DFT results

With PBEsol+D3, we obtain for InGaPAs (P3m1, #156) (remark: without LO-TO splitting) a highest optical phonon frequency at Γ of 330 cm-1. Calculations on a sheet of PbSnO2 with PBE0@PBE (remark: doubtful) yield an E_vac − E_CBM of 2.58 eV. Calculations on Ga6N5As (R32, #155) with rVV10 yield a formation enthalpy of 0.01 eV/atom. Calculations on NiCu2Zn (P4/mmm) with LDA yield a density of states N(E) averaged over approximately E_F ± 0.2 eV of 0.261 states/eV per atom and a ⟨v_F⟩ of 6.586 10⁵ m/s. With r²SCAN, we obtain for alpha-MnSO4 (spin polarization neglected) an atomic volume of 10.0 Å³/atom. In the lab, MnSO4 (Cmcm) shows a volume of 12.09 Å³/atom (diffraction). With PBE+U, we obtain for Eu4Ir7As6 (Im-3m, #229) a maximum atom-resolved spin moment of 6.650 μB. Calculations on HfC (Fm-3m) (on the lattice of NbC) with GGA-PBE yield a polycrystalline Poisson's ratio ν (Hill average) of 0.242, a polycrystalline longitudinal sound velocity of 7.008 km s⁻¹, a v_t (polycrystal) of 4.090 km s⁻¹ and a θ_D from the mean sound velocity of 603.1 K. Experiment gives unstrained HfC (Fm-3m) a Poisson's ratio of 0.166 (polycrystal, 95% dense, 298 K) and a Debye temperature of 549 K (calorimetric, per gram-atom basis, average or preferred value, low-temperature heat capacity). Calculations on TiGa3N4 (Pm-3m, #221) with LAK yield an atomic volume of 9.9 Å³/atom.